| Formula | Symmetry | observed | Method | Result |
|---|---|---|---|---|
| monoclinic antimony telluride iodide | C2/m | a = 13.698, b = 4.229, c = 9.191 Å (monoclinic, single crystal, single-crystal XRD, on the paper's own axes) | DFT (PBEsol) | lattice constant a 13.767 Å; lattice constant b 4.206 Å; lattice constant c 9.164 Å; cell angle β 128.96 degrees |
| orthorhombic barium nickel tetrafluoride | Cmc2<sub>1</sub> | a = 4.159, b = 14.492, c = 5.808 Å (296 K, diffraction, on the paper's own axes) | r²SCAN+D3 | lattice constant a 4.156 Å; lattice constant b 14.319 Å; lattice constant c 5.761 Å |
| B2 AgMg | Pm-3m | a = 3.311 Å (B2) | SCAN | lattice constant a 3.274 Å |
| tetragonal AuHf | P4/nmm | a = 3.46 Å (TiCu type (B11)) | r²SCAN+D4 | lattice constant a 3.483 Å; lattice constant c 6.315 Å |
| cubic rubidium hexabromostannate(IV) | - | a = 10.6 Å (J1_1 (K2PtCl6 type), diffraction) | DFT (PBEsol) | lattice constant a 10.640 Å |
| zinc-blende aluminum monophosphide | - | a = 5.44 Å (zincblende) | rVV10 | lattice constant a 5.520 Å |
| D024 TiPd3 | P63/mmc | a = 5.49 Å (hP16) | optB86b-vdW | lattice constant a 5.506 Å; lattice constant c 8.993 Å |
| cubic Cu<sub>12</sub>Sb<sub>4</sub>S<sub>13</sub> | I-43m | a = 10.34 Å (tetrahedrite) | DFT (PBE) | lattice constant a 10.389 Å |
| δ-YH2 | Fm-3m | a = 5.199 Å (fluorite type) | B3LYP | lattice constant a 5.230 Å |
| alpha-ThSi2-type lanthanum disilicide | I4<sub>1</sub>/amd | a = 4.281, c = 13.75 Å (diffraction) | DFT (PBEsol) | lattice constant a 4.264 Å; lattice constant c 13.853 Å |
| Nd4InSbS9 | P4_32_12 | a = 10.072, c = 27.829 Å (293 K, diffraction) | r2SCAN meta-GGA | lattice constant a 10.206 Å; lattice constant c 28.034 Å |
| diamond (carbon) | - | a = 3.56 Å (diamond, 298 K) | r2SCAN meta-GGA | lattice constant a 3.560 Å |
| Mn2SiO4 | Pnma | a = 10.6, b = 6.258, c = 4.903 Å (diffraction, on the paper's own axes) | DFT (PBE) | lattice constant a 10.642 Å; lattice constant b 6.293 Å; lattice constant c 4.931 Å |
| PbVO3Cl | Pnma | a = 10.022, b = 5.288, c = 7.171 Å (single crystal, 153 K, single-crystal X-ray diffraction, on the paper's own axes) | DFT (PBE) | lattice constant a 10.621 Å; lattice constant b 5.332 Å; lattice constant c 7.417 Å |
| triclinic ruthenium tetraphosphide | - | a = 4.713 Å (diffraction, on the paper's own axes) | OFR2 | lattice constant a 4.726 Å; lattice constant b 7.153 Å; lattice constant c 7.538 Å; cell angle α 111.06 degrees; cell angle β 90.40 degrees; cell angle γ 100.51 degrees |
| half-Heusler NiMnSb | - | a = 5.93 Å (single crystal) | DFT (PBEsol) | lattice constant a 5.821 Å |
| CsCl-type caesium bromide | - | a = 4.29 Å (CsCl type) | DFT (PBE) | lattice constant a 4.389 Å |
| zinc-blende BeS | F-43m | a = 4.86 Å (sphalerite, powder) | BLYP | lattice constant a 4.929 Å |
| monoclinic disodium trititanate | P2<sub>1</sub>/m | - | HSE06+D3 | lattice constant a 8.423 Å; lattice constant b 3.755 Å; lattice constant c 9.020 Å; cell angle β 101.78 degrees |
| rutile iridium(IV) oxide | - | a = 4.49, c = 3.14 Å (rutile) | rev-vdW-DF2 | lattice constant a 4.502 Å; lattice constant c 3.177 Å |
| rock-salt praseodymium monoarsenide | - | a = 6.01 Å (NaCl type, 298 K) | r2SCAN meta-GGA | lattice constant a 6.093 Å |
| wurtzite magnesium telluride | P6<sub>3</sub>mc | a = 4.54, c = 7.39 Å (wurtzite, 298 K) | vdW-DF-cx | lattice constant a 4.588 Å; lattice constant c 7.437 Å |
| chalcopyrite AgGaSe2 | I-42d | a = 5.985, c = 10.9 Å (chalcopyrite, 298 K) | r²SCAN0 | lattice constant a 6.010 Å; lattice constant c 10.925 Å |
| Sr2CaWO6 | P21/c | a = 5.77, b = 5.854 Å (powder X-ray diffraction, on the paper's own axes) | revPBE | lattice constant a 5.841 Å; lattice constant b 5.979 Å; lattice constant c 10.188 Å; cell angle β 125.20 degrees |